DFT results

| compound | space group | case | theory | remark | result | observed |
|---|---|---|---|---|---|---|
| Sc2InS | R-3m | +3% uniaxial strain along [1-100] | PET-MAD-S 1.6 (machine-learned potential) | - | E_strained − E_unstrained 5.358 meV/atom; uniaxial tensile stress (negative in compression) 2.593 GPa | - |
| InAl4Sb4As | I-4 | - | v2-sregTM | - | hole effective mass (harmonic mean over directions) 0.201 m_0 | - |
| Ta7Cu6 | R-3m | - | EAM (force field) | without LO-TO splitting | top zone-centre optical mode 318 cm^-1 | - |
| Ag4SnTe4 | I-42m | - | HSE06 | - | density of states within about 0.2 eV of the Fermi energy 0.303 states/eV per atom | - |
| Re2Ag | Fmmm | - | r2SCAN | - | formation energy per atom 0.46 eV per atom | - |
| RhPdIn2 | Fm-3m | - | vdW-DF-cx | - | calculated energy gap 0.00 eV | - |
| CaBiF6 | P-3 | - | WC | doubtful: it includes the strain energy of another functional's geometry | relative energy E_rel (reference: R-3 ordering) 106.1 meV/atom | - |
| ZrTaRu2 | P4/mmm | +1.2% uniaxial deformation along [100] | r2SCAN | - | density of states within about 0.2 eV of the Fermi energy 0.811 states/eV per atom; mean magnitude of the group velocity on the Fermi surface 3.439 10⁵ m/s; E_strained − E_unstrained 2.257 meV/atom; uniaxial tensile stress (negative in compression) 3.057 GPa | - |
| Cu6AlGe | P4/mmm | - | PBEsol | - | bulk modulus K 151 GPa | - |
| AuTaF6 | R-3 | - | r2SCAN | - | CBM effective mass 0.83 m_0 | - |
| Gd3Fe5O12 | Ia-3d | - | PBEsol | doubtful: the run may have ended in a false, metastable or unconverged electronic or spin state | formation energy per atom -2.13 eV per atom | - |
| tin monoxide | Pca2_1 | - | SCAN+rVV10 | - | calculated Eg^dir 2.357 eV | SnO (P4/nmm): smallest direct gap = 2.27 eV |
| VCrO2 | R-3m | - | r2SCAN | not the ground state; doubtful: it relaxed to a cell whose proportions differ from the given one's by over 8% | volume per atom 11.9 Å³ per atom | - |
| Cs2GeBr4 | I4/mmm | - | PBEsol | - | lattice parameter a 5.481 Å; unit cell dimension c 17.67 Å; mass per unit volume 4.117 g/cm³; mean nearest-neighbour distance 2.988 Å | - |
| CuGa2SiO6 | P-6m2 | - | r2SCAN+D3(BJ) | - | calculated energy gap 0.00 eV | - |
| VFeIrNi | Pmmm | +1% biaxial strain parallel to (001) | HLE17 | doubtful | density of states within about 0.2 eV of the Fermi energy 0.667 states/eV per atom; mean magnitude of the group velocity on the Fermi surface 3.866 10⁵ m/s; spin polarization near the Fermi level -57.48 %; largest local spin magnetic moment μ_spin 2.887 Bohr magnetons | - |
| SnGeSSe | Pmmn | - | HSE06 | doubtful: it includes the strain energy of another functional's geometry | formation energy per atom -0.22 eV per atom | - |
| CrFe2Rh | I4/mmm | - | TASK | - | density of states within about 0.2 eV of the Fermi energy 1.338 states/eV per atom; mean magnitude of the group velocity on the Fermi surface 2.803 10⁵ m/s; spin polarization near the Fermi level 17.60 %; largest local spin magnetic moment μ_spin 3.008 Bohr magnetons | - |
| Fe3Ni | Immm | at the lattice parameters of Fe3Pt | PBEsol+DMFT | - | largest long-lived d-shell local moment in the paramagnetic state 2.364 Bohr magnetons; largest instantaneous d-electron local moment 2.661 Bohr magnetons | - |
| Ag3YGa2Se6 | I-4 | - | PET-MAD-S 1.6 (machine-learned potential) | - | softest optical mode frequency at q = 0 (negative if unstable) 11.58 cm^-1 | - |
| ordered GaSe0.75S0.25 | Cm | Cm-ordered, unlike-pair fraction 50% | TM | doubtful: it includes the strain energy of another functional's geometry | E_rel (reference: Cm ordering, 39% unlike pairs) -1.510 meV/atom | - |
| yttrium(III) selenide | P-3m1 | +2.25% [1-100]/[0001] shear strain | HSE06 | - | calculated Eg^dir 2.273 eV; hole effective mass (harmonic mean over directions) 0.289 m_0; 50th-percentile optical transition energy 5.229 eV | - |
| nitrogen | P6_3/mmc | at p = 1 GPa | DD-PBE0 | - | calculated energy gap 13.50 eV | N2 (Pa-3): optical gap = 8.5 eV (film, 6 K, VUV absorption) |
| CsLaSTe | R3m | - | PBEsol | - | volume per atom 36.1 Å³ per atom | - |
| PdCrSe4 | P2/m | spins alternating (010) planes | rev-vdW-DF2 | - | density of states within about 0.4 eV of the Fermi energy 0.512 states/eV per atom; largest local spin magnetic moment μ_spin 2.525 Bohr magnetons; energy difference ΔE relative to the ferromagnetically initialised solution 15.74 meV per Cr atom | - |
| ErFe2C2 | Fddd | - | PBE | - | formation energy per atom -0.28 eV per atom | - |
| Rh2CuAl3 | P4/mmm | - | SevenNet-l3i5 (machine-learned potential) | - | formation energy per atom -0.85 eV per atom | - |
| ordered FeSn1.25Si0.75 | C2 | - | PBEsol | - | mean bond length between the Sn site and its 3 nearest neighbours 2.480 Å | - |
| Nb4Mo8IrRh3 | Cm | -3% biaxial strain parallel to (001) | PBEsol | - | density of states within about 0.4 eV of the Fermi energy 1.041 states/eV per atom; E_strained − E_unstrained 50.32 meV/atom; average in-plane stress (tensile positive) -18.10 GPa | - |
| SnZnSe2 | - | isolated sheet, isotropic in-plane strain of +1.2% | PBEsol | - | E_strained − E_unstrained 2.036 meV/atom; mean in-plane stress (σxx + σyy)/2 (negative in compression) 0.890 N/m | - |
| Ga2AlN3 | F222 | - | r2SCAN | - | volume per atom 11.1 Å³ per atom | - |
| Zr2S3Se | C2/m | - | BEEF-vdW | - | calculated Eg^dir 0.756 eV | - |